Simulation summary

formula & space group & case & theory & remark & volume [Å^3/atom] & observed \\
\hline
KMgAs & P4/nmm, No. 129 & - & PET-OMat-S (machine-learned potential) & - & 27.5 & - \\
TiZr$_{2}$Ta$_{5}$Si$_{4}$ & Cmm2, No. 35 & - & MACE-MPA-0 (machine-learned potential) & - & 16.9 & - \\
GaAl$_{3}$As$_{4}$ & P2/m, No. 10 & +2% biaxial strain parallel to (100) & GFN1-xTB (tight binding) & doubtful: it relaxed to a cell whose proportions differ from the given one's by over 8% & 17.9 & - \\
Ni4N & Pm-3m & - & MACE-MPA-0 (machine-learned potential) & - & 10.0 & - \\
In$_{2}$Ga$_{2}$PAs$_{2}$Sb & Pmm2, No. 25 & uniaxially strained by +1.6% along [001] & DFT (PBEsol) & - & 26.2 & - \\
Sc$_{3}$InN$_{4}$ & C2/m, No. 12 & C2/m ordered phase, 46% dissimilar pairs & DFT (r2SCAN) & - & 11.7 & - \\
21R-SiC & R3m & +1.2% biaxial strain in the (0001) plane & DFT (PBE) & - & 10.7 & unstrained SiC (P3m1): volume 10.35 Å³/atom (diffraction) \\
WRu$_{2}$Al & Fm-3m, No. 225 & - & MACE-MPA-0 (machine-learned potential) & - & 14.2 & - \\
WMo$_{3}$N$_{4}$ & P-3m1, No. 164 & - & DFT (r2SCAN) & - & 10.1 & - \\
GeO$_{2}$ & Fddd, No. 70 & - & DFT (PBEsol) & doubtful & 16.9 & GeO2 (P42/mnm): volume 9.26 Å³/atom (diffraction) \\
MnFe$_{3}$N & P4/mmm, No. 123 & - & DFT (PBEsol) & - & 10.3 & - \\
InAlGe & P6$_{3}$/mmc, No. 194 & - & DFT (PBEsol) & - & 22.0 & - \\